## orthorhombic zinc monoantimonide (Pbca, #61)
LDA results
cell volume per atom: 22.9 Å^3/atom
expt.: volume 24.41 Å³/atom (diffraction)

## Ge3SiC2 (P3m1), at 1 GPa
GFN1-xTB (tight binding) results
cell volume per atom: 16.2 Å^3/atom

## Ca2ZnP2 (I4/mmm, #139)
PET-OMAD-S (machine-learned potential) results
cell volume per atom: 25.0 Å^3/atom

## Zn5Se2Te3 (R3m, #160), (0001) plane strained biaxially by -1.2%
PBEsol results
cell volume per atom: 25.3 Å^3/atom

## SiGe3 (P-4m2, #115)
SevenNet-l3i5 (machine-learned potential) results
cell volume per atom: 22.8 Å^3/atom

## SnSi5C6 (Cm, #8), (001) plane strained biaxially by -3%
SevenNet-l3i5 (machine-learned potential) results
cell volume per atom: 10.8 Å^3/atom

## Li2AgNbO4 (P-6m2, #187), under 8 GPa
PET-MAD-S 1.6 (machine-learned potential) results
cell volume per atom: 11.8 Å^3/atom

## CdHgSSe (P3m1, #156)
PBE results
cell volume per atom: 28.4 Å^3/atom

## rock-salt mercury(II) sulfide, under 4 GPa
PBEsol+D3(BJ)+SOC results
cell volume per atom: 18.8 Å^3/atom
expt.: HgS (F-43m) at ambient pressure: volume 25.05 Å³/atom (diffraction)

## η-AuSn4 (Ccce, #68), (010) plane strained biaxially by -0.75%
r2SCAN results
cell volume per atom: 25.3 Å^3/atom
expt.: unstrained AuSn4 (Aea2): volume 24.84 Å³/atom (diffraction)

## Sn (elemental tin) (Fd-3m, #227), under 8 GPa
PBE results
cell volume per atom: 31.6 Å^3/atom
expt.: Sn (Fd-3m) at ambient pressure: volume 34.19 Å³/atom (diffraction)

## Ga3AsSb2 (I-4m2), -1.2% uniaxial strain along [001]
PBEsol results
cell volume per atom: 26.4 Å^3/atom